Simulation summary

According to DFT (LDA), the (112̄0) facet of In₃P₂As (P3m1) (4.2 Å slab) (remark: doubtful: it includes the strain energy of another functional's geometry) has an E_surf of 0.60 J m-2.
At the r2SCAN+rVV10 level, a freestanding sheet of BN (Fmm2) (2L) shows a valence band maximum below the vacuum level of 5.98 eV.
At the PBE+D3(BJ) level, a neutral missing In atom (VIn) (site 2 of 2) in Ga₅In₂As₇ (P1) (28 atoms/cell) (remark: doubtful) shows a net spin magnetization integrated over the cell of 0.002 Bohr magnetons and a maximum site-projected spin moment of 0.000 Bohr magnetons.
At the r2SCAN+D3(BJ) level, a sheet of InTe (P63/mmc) (2 layers) shows a cleavage energy Ecl of 0.24 J m-2.
At the DFT-PBEsol level, a neutral missing Al atom (VAl) in InAl₂Y₃N₆ (P31m) (36 atoms/cell) shows an average outward displacement of the defect's nearest neighbors of 0.381 angstrom and a maximum host-atom displacement of 0.538 angstrom.
According to rev-vdW-DF2, the (112̄0) facet of WC-type NbN (7.3 Å slab) has a computed Eg of 0.00 eV. As measured, bulk NbN (Fm-3m) has a band gap of 0 eV (a metal, no gap).
According to DFT-PBE, the (11-20) surface of GaAlN2 (P3m1) (4.8 Å film) has an electron affinity χ of 3.93 eV.
According to PET-OMAD-S (machine-learned potential), WMoSi4 (C2/m) has an incompressibility of 208 GPa.
At the hybrid DFT (HSE06) level, the (112̄0) facet of TiSi₃C₄ (P3m1) (7.8 Å slab) shows a valence band maximum below the vacuum level of 5.31 eV.
At the DFT-PBEsol level, ZnRu₂Ge (P4/mmm) shows an E_f of -0.12 eV per atom.
According to DFT (LDA), a freestanding sheet of ordered W₀.₅Mo₀.₅S₂ (Pmmn) (1-layer slab) has an electron affinity χ of 4.04 eV.
According to HSE06@PBE, the (0001) facet of α-quartz SiO₂ (P3₁21) (9.1 Å slab) has a valence band maximum below the vacuum level of 9.76 eV. Experimentally, SiO2 (amorphous) has an ionisation energy of 9.4 eV.
According to DFT-PBE, ordered In₀.₆Ga₀.₄P₀.₆As₀.₄ (Cm) has a lattice parameter a of 13.77 angstrom, a cell length b of 4.135 angstrom, a c of 10.17 angstrom, a ρ_calc of 4.786 g/cm^3, a nearest-neighbor distance averaged over all atoms of 2.480 angstrom and an angle between the a and c axes of the conventional cell of 119.5 deg.
At the DFT (LDA) level, a neutral missing Al atom (VAl) in NiAl₂ (P3̄m1) (27-atom supercell, Ni-rich conditions) (remark: doubtful: it includes the strain energy of another functional's geometry) shows a ΔEf of 1.49 eV.
According to WC, Mg2CdZnS2O2 (Pm) (remark: doubtful: it includes the strain energy of another functional's geometry) has an E_f of -1.45 eV per atom.
According to DFT (LDA), the (112̄0) facet of O3-MoLiO₂ (6.9 Å slab) has a workfunction of 3.67 eV.